Computed values

- tetragonal F6Rb3Ru [I4/mmm]: PBE+U largest local spin magnetic moment μ_spin 0.828 μ_B
- hexagonal Ag3As4Eu4In [P-6m2], at 1.5 GPa: RPBE largest local spin magnetic moment μ_spin 7.138 μ_B
- orthorhombic GdRu2Zn10 [Cmcm]: PBE+U largest local spin magnetic moment μ_spin 6.960 μ_B
- rhombohedral FeGaO3 [R32]: PBE (remark: not the ground state) largest local spin magnetic moment μ_spin 4.000 μ_B; vs expt.: FeGaO3 (Pna21): ordered moment 3.9 μB (for Fe, Fe1 site)